DFT results

When Se2MoO9 (space group Cmmm) (at 9 GPa) is calculated with PBE, the electronic DOS in a window of about ±0.4 eV centered on the Fermi energy is 0.207 states/eV per atom. We ran LDA on monoclinic Mn2P2O7 (space group No. 14) (remark: not the ground state) and found that its V/N is 10.9 Å^3/atom. In experiments on Mn2P2O7 (C2/m), the volume is 11.45 Å³/atom (diffraction). When monoclinic GaAl3As3Sb (space group No. 8) ([001]–[010] shear strain: +4.5%) is calculated with LDA, the directional harmonic mean hole mass ⟨1/mh*⟩⁻¹ is 0.174 m_e, the E(ε) − E(0) is 6.285 meV per atom and the shear stress is 1.878 GPa. When cubic NbRu2Pt (space group No. 225) is calculated with RPBE, the electronic DOS in a window of about ±0.2 eV centered on the Fermi energy is 1.421 states/eV per atom and the average vF is 2.992 10⁵ m/s. We ran PBEsol on a sheet of CdCl2 (-0.8% biaxial strain in its plane) and found that its average distance from each atom to its closest neighbor is 2.625 Å, its vertical distance between the top and bottom atoms is 2.909 Å, its shortest Cl nearest-neighbour distance is 2.625 Å and its longest Cl bond length in the first coordination shell is 2.625 Å. We ran LDA on trigonal AlIn2N3 (space group No. 164) and found that its calculated VBM–CBM gap is 0.93 eV. We ran CHGNet 0.3.0 (machine-learned potential) on LaHg2 (space group P6/mmm) and found that its V/N is 27.3 Å^3/atom. In experiments on it, the volume is 25.83 Å³/atom (diffraction). When 4H-SiC (space group P63mc) (-3.6% biaxial strain in the (0001) plane) is calculated with GW (G0W0 from PBE), the calculated smallest direct gap is 4.151 eV. In the lab, unstrained SiC (3C, F-43m) shows a smallest direct gap of 6.0 eV (298 K).